Simulation summary

Within DFT-PBE, monoclinic SnGe7 (space group Cm) (at 0.5 GPa) is found to have a volume of 25 Å³ per atom.
Within PBE+U, orthorhombic LiV2O4 (space group Imma) is found to have a volume of 11 Å³ per atom. Experiment gives LiV2O4 (Fd-3m) a volume of 10.00 Å³/atom (295 K, diffraction).